{"formula": "spinel CdIn2Se4", "sg": "Fd-3m, #227", "xc": "SevenNet-l3i5 (machine-learned potential)", "cell volume per atom [Å³/atom]": 27.7}
{"formula": "orthorhombic InAlN2", "sg": "Pmn21, #31", "case": "at 3 GPa", "xc": "PBE", "cell volume per atom [Å³/atom]": 12.8}
{"formula": "orthorhombic NaLiAl2Se4", "sg": "C2221, #20", "xc": "PBEsol", "cell volume per atom [Å³/atom]": 25.1}
{"formula": "orthorhombic W3PtSi5", "sg": "Imm2, #44", "xc": "PBE", "cell volume per atom [Å³/atom]": 14.2}
{"formula": "MoC", "sg": "P63/mmc", "xc": "PET-OMat-S (machine-learned potential)", "cell volume per atom [Å³/atom]": 12.0}
{"formula": "monoclinic TaCu", "sg": "C2/m, #12", "case": "-1% uniaxial strain along [100]", "xc": "ADP (force field)", "remark": "doubtful: it relaxed to a cell whose proportions differ from the given one's by over 8%", "cell volume per atom [Å³/atom]": 16.2}
{"formula": "Ba2ZrHfO6", "sg": "P4/mmm", "xc": "SevenNet-0 (machine-learned potential)", "cell volume per atom [Å³/atom]": 15.1}
{"formula": "MgGaAlSe4", "sg": "I-4", "xc": "LDA", "cell volume per atom [Å³/atom]": 24.3}
{"formula": "monoclinic Pd2HgAg", "sg": "C2/m, #12", "case": "+1% biaxial strain in the (010) plane", "xc": "PBEsol", "cell volume per atom [Å³/atom]": 16.4}
{"formula": "orthorhombic K3AuH4O4", "sg": "Imm2, #44", "xc": "PBEsol", "cell volume per atom [Å³/atom]": 13.0}
{"formula": "rock-salt NaCl", "sg": "Fm-3m", "case": "+3% uniaxial strain along [111]", "observed": "unstrained NaCl (Fm-3m): volume 22.43 Å³/atom (diffraction)", "xc": "PET-OMat-S (machine-learned potential)", "cell volume per atom [Å³/atom]": 23.4}
{"formula": "tetragonal RbAg2SbTe4", "sg": "I-42m, #121", "xc": "LDA", "cell volume per atom [Å³/atom]": 33.8}